{"formula": "hcp Mg", "sg": "P6₃/mmc, no. 194", "lab value": "volume = 23.24 Å³/atom (diffraction)", "xc": "PBE+D3", "volume per atom [Å³ per atom]": 22.0}
{"formula": "ordered Sn₀.₅Ge₀.₂₅Si₀.₂₅", "sg": "P4̄m2, no. 115", "case": "(001) biaxial strain, ε = +3.6%", "xc": "PBE", "elastic strain energy [meV atom⁻¹]": 18.20, "half-trace of the in-plane stress tensor (compression negative) [GPa]": 2.800}
{"formula": "Ca2Sb", "sg": "I4/mmm", "xc": "PET-OMAD-S (machine-learned potential)", "isotropic shear modulus μ (Hill approximation) [GPa]": 26.69, "VRH-averaged elastic modulus E [GPa]": 64.14, "C11 [GPa]": 64.59, "C12 [GPa]": 15.80, "C13 [GPa]": 17.53, "C33 [GPa]": 96.97}
{"formula": "wurtzite CdTe", "lab value": "CdTe (F-43m): volume = 34.01 Å³/atom (diffraction)", "xc": "PBEsol", "volume per atom [Å³ per atom]": 34.2}
{"formula": "MoAlB MAB phase", "sg": "Cmcm, no. 63", "lab value": "volume = 11.61 Å³/atom (diffraction)", "xc": "PBEsol", "volume per atom [Å³ per atom]": 11.5}
{"formula": "CaAgTeF", "sg": "P4/nmm, no. 129", "xc": "LDA", "remark": "doubtful", "mh* (harmonic average over directions) [m₀]": 0.409}
{"formula": "3C-Ag", "case": "at 10 gigapascals", "lab value": "Ag (Fm-3m) at ambient pressure: volume = 16.87 Å³/atom (diffraction)", "xc": "PBE+D3(BJ)", "volume per atom [Å³ per atom]": 15.7}
{"formula": "marcasite-type RuP2", "sg": "Pnnm", "xc": "PET-OMAD-S (machine-learned potential)", "isotropic shear modulus μ (Hill approximation) [GPa]": 115.7, "VRH-averaged elastic modulus E [GPa]": 286.2, "νH": 0.237, "polycrystalline longitudinal elastic wave velocity vl [km s⁻¹]": 7.291, "transverse wave speed cT in a polycrystalline solid [km s⁻¹]": 4.279, "Debye temperature derived from elastic moduli [K]": 582.0}
{"formula": "Ti2NbB6", "sg": "R-3m", "xc": "PBE", "volume per atom [Å³ per atom]": 8.9}
{"formula": "Li₂CN₂", "sg": "I4/mmm, no. 139", "case": "(001) biaxial strain, ε = -3%", "lab value": "unstrained Li2CN2 (I4/mmm): volume = 11.78 Å³/atom (diffraction)", "xc": "PBEsol", "volume per atom [Å³ per atom]": 11.1}
{"formula": "3C-SiC", "sg": "F-43m", "case": "+1% biaxial strain in the (001) plane, other dimensions held", "lab value": "unstrained SiC (3C, F-43m): smallest direct gap = 6.0 eV (298 K)", "xc": "HSEsol", "calculated smallest direct gap [eV]": 5.655}
{"formula": "AlBP2", "sg": "P-4m2", "xc": "PBEsol", "volume per atom [Å³ per atom]": 15.7}
{"formula": "CaGe", "sg": "Cmcm", "case": "on the lattice of CaSi", "xc": "PBE+D3(BJ)", "near-Fermi-level density of states (DOS, window half-width ≈ 0.2 eV) [states/eV per atom]": 0.433, "average band velocity magnitude at EF [10⁵ m/s]": 4.190}
{"formula": "hexagonal diamond Si", "sg": "P6₃/mmc, no. 194", "lab value": "Si (diamond, Fd-3m): Debye temperature = 645 K (300 K)", "xc": "PBEsol", "Debye temperature derived from elastic moduli [K]": 620.1}
{"formula": "K", "sg": "Im3̄m, no. 229", "case": "uniaxially strained by +2% along [110]", "lab value": "unstrained K (Im-3m): plasma energy = 3.9 eV", "xc": "LDA", "near-Fermi-level density of states (DOS, window half-width ≈ 0.2 eV) [states/eV per atom]": 0.663, "average band velocity magnitude at EF [10⁵ m/s]": 8.680, "orientationally averaged unscreened plasma frequency [eV]": 4.696, "directionally averaged resistivity–mean free path product [10⁻¹⁶ Ω m²]": 19.22, "elastic strain energy [meV atom⁻¹]": 0.357, "σ_uniaxial (tensile > 0) [GPa]": 0.135}
{"formula": "MgNi2Sn", "sg": "Fm-3m", "xc": "PET-OMAD-S (machine-learned potential)", "bulk modulus K [GPa]": 120}
{"formula": "A15 Mo₃Ge", "case": "same cell size and shape as Mo₃Si", "xc": "PBEsol", "remark": "doubtful", "near-Fermi-level density of states (DOS, window half-width ≈ 0.2 eV) [states/eV per atom]": 0.417}
{"formula": "GaAl2P2Sb", "sg": "I-4m2", "xc": "PBEsol", "volume per atom [Å³ per atom]": 23.0}
{"formula": "YScAl₂N₄", "sg": "R3̄m, no. 166", "xc": "PBEsol", "mh* (harmonic average over directions) [m₀]": 0.458, "isotropic shear modulus μ (Hill approximation) [GPa]": 127.9, "VRH-averaged elastic modulus E [GPa]": 319.8, "C11 [GPa]": 403.1, "C12 [GPa]": 133.6}
{"formula": "HfSiO₄", "sg": "I4₁/amd, no. 141", "case": "at 6 gigapascals", "xc": "GLLB-SC", "remark": "doubtful", "mh* (harmonic average over directions) [m₀]": 2.492}
{"formula": "CuAu-ordered Ga₀.₅Al₀.₅N", "xc": "PET-OMat-S (machine-learned potential)", "average lattice thermal conductivity at room temperature [W/mK]": 124.4, "phonon thermal conductivity κph in the plane normal to c at room temperature [W/mK]": 138.8, "c-axis lattice thermal conductivity at room temperature [W/mK]": 95.50, "direction-averaged lattice contribution to the thermal conductivity at room temperature with every element isotopically pure [W/mK]": 132.5}
{"formula": "rock-salt InN", "lab value": "InN (wurtzite, P63mc): band gap = 0.7 eV (298 K, approximate)", "xc": "PBEsol", "calculated VBM–CBM gap [eV]": 0.00}
{"formula": "zinc-blende GaAs", "sg": "F4̄3m, no. 216", "case": "(001) biaxial strain, ε = +1.5%", "xc": "Tersoff (force field)", "elastic strain energy [meV atom⁻¹]": 4.108, "half-trace of the in-plane stress tensor (compression negative) [GPa]": 1.900}
{"formula": "In₂GaAs₃", "sg": "I4̄m2, no. 119", "xc": "PBEsol", "remark": "without LO-TO splitting", "highest Γ-point phonon frequency [1/cm]": 241}